DFT results

- CrFe3O16V4 (C2): PBE+U heat of formation -2.13 eV atom⁻¹
- Ba3HfO9Zr2 (P4/mmm): PBE heat of formation -3.35 eV atom⁻¹
- BaPbHf2O6 (Amm2): SevenNet-0 (machine-learned potential) heat of formation -3.01 eV atom⁻¹
- Si8TaW3 (Pmmm): PBEsol heat of formation -0.47 eV atom⁻¹
- CdGeIn2O6 (P-6m2): r2SCAN+rVV10 (remark: doubtful: it includes the strain energy of another functional's geometry) heat of formation -1.56 eV atom⁻¹
- α-CsPbI3 (Pm-3m): MS2 heat of formation -1.15 eV atom⁻¹; vs measured: CsPbI3 (Pnma): formation enthalpy -538.9 kJ/mol (solution calorimetry in DMSO)
- C2HfSi (P-4m2): r2SCAN+rVV10 heat of formation -0.12 eV atom⁻¹
- Ge2HfSi6Ti2Zr (C2): PBEsol heat of formation -0.59 eV atom⁻¹
- Ge3MoSi3W2 (I4mm): r2SCAN heat of formation -0.14 eV atom⁻¹
- MoReS8W2 (Pmm2): r2SCAN+rVV10 heat of formation -0.86 eV atom⁻¹
- Cs2I6MnPt (P-3m1): PBEsol (remark: doubtful: it includes the strain energy of another functional's geometry) heat of formation -1.00 eV atom⁻¹
- BLiTe2 (R3m): MACE-MPA-0 (machine-learned potential) heat of formation 0.04 eV atom⁻¹